First-principles data

CsClF [I4/mmm] by GGA-PBEsol -> elastic tensor component C33 52.35 GPa, elastic tensor component C44 5.26 GPa, ν (Hill average) 0.319, polycrystalline P-wave velocity 2.911 km s⁻¹, shear sound speed (polycrystalline) 1.500 km s⁻¹, elastic Debye temperature θ_D 165.0 K
AuKRbAs [P21/m] by HSE -> theoretical minimum direct band gap 1.575 eV
SnZrSSe3, two-dimensional structure by HSE -> theoretical minimum direct band gap 1.251 eV
AlMg4Ca5 [P4/mmm] by r²SCAN -> E_f -0.11 eV/atom
SnPb2MgTe3S [Pm] by GGA-PBEsol (remark: doubtful: the gap is so narrow that the bands may be inverted) -> electron band mass 0.14 m_e
C8H4N2S2 [P21/c], at 4.5 GPa by r2SCAN+D4 -> electron band mass 3.49 m_e
AuPt2Sr6 [P-31m] by optB88-vdW (remark: doubtful: the k-mesh, or the interpolation on it, may be too coarse) -> DOS within ~0.2 eV of E_F 0.490 states/eV per atom
Al2CrHf3C2 [P3m1] by r²SCAN (remark: doubtful: a missing or small moment may come from starting with too little spin, or none) -> DOS within ~0.2 eV of E_F 0.415 states/eV per atom
Ga2S2Te [R-3m] by rev-vdW-DF2 -> elastic tensor component C33 39.60 GPa, elastic tensor component C44 6.08 GPa, ν (Hill average) 0.332
MoCo3B2 [P6/mmm] by HSE -> DOS within ~0.2 eV of E_F 0.370 states/eV per atom
N [P63/mmc], +2% biaxial strain in the (0001) plane by HSE06+D3 -> electron band mass 1.65 m_e
C15H10O2 [P-1], at 2 GPa by r2SCAN+D3(BJ)-ATM -> mean atomic volume 8.4 Å³/atom [experimental value: C15H10O2 (P-1) at ambient pressure: volume 9.78 Å³/atom (296 K, diffraction)]
Cu4Ti3 [I4/mmm], (001) in-plane biaxial strain of +2.4% by r²SCAN -> length of lattice vector a 3.191 angstrom, c 19.41 angstrom, density 6.683 g/cm3, nearest-neighbor distance averaged over all atoms 2.609 angstrom, distance from titanium to the closest atom in its first coordination shell 2.618 angstrom, longest Ti bond length in the first coordination shell 3.191 angstrom [experimental value: unstrained Cu4Ti3 (tetragonal, I4/mmm): a = 3.13, c = 19.94 Å]
FeCsI2Br [C2/m], ↑↑↓ by HSE -> magnetic moment per atom 0.27 Bohr magnetons per atom
ordered Cd0.5Zn0.5Se [Amm2] by r²SCAN -> reflectance at 589 nm 29.11 %, refractive index at 589 nm 3.321, optical constant k at λ = 589 nm 0.264, refractive index at 193 nm 2.134, optical constant k at λ = 193 nm 1.652
C6H8N10O10 [P-1], +0.8% biaxial strain in the (010) plane by HSE06+D3 -> theoretical minimum direct band gap 3.619 eV, E(ε) − E(0) -0.117 meV per atom, direction-averaged in-plane stress σ_ip (positive for tension) 0.327 GPa
Sc4RuNi2Zn [R-3m] by r2SCAN+rVV10 -> E_f -0.51 eV/atom
Zr2PdLi3Al2 [P3m1], on the lattice of Zr2PdCu3Al2 by r2SCAN+rVV10 -> DOS within ~0.2 eV of E_F 0.629 states/eV per atom
Pd2AgCu3 [I4/mmm], I4/mmm order with 67% unlike pairs by vdW-DF (remark: doubtful: it includes the strain energy of another functional's geometry) -> energy per atom referenced to the P4/mmm atomic arrangement -5.532 meV per atom
Ge2CuS3 [P-3m1] by HSE -> theoretical band gap 0.00 eV
ordered AlP0.8Sb0.2 [R3m] by OFR2 (remark: doubtful: it includes the strain energy of another functional's geometry) -> E_f -0.52 eV/atom
Pt5W [P-62m] by AM05 -> DOS within ~0.2 eV of E_F 1.101 states/eV per atom
C6H16O4P2 [P-1] by rVV10 (remark: doubtful) -> directionally averaged hole effective mass (harmonic mean) 1.617 m_e
MoTa2O8 [Cmm2], at 5 GPa by HSE06@PBE -> theoretical minimum direct band gap 3.297 eV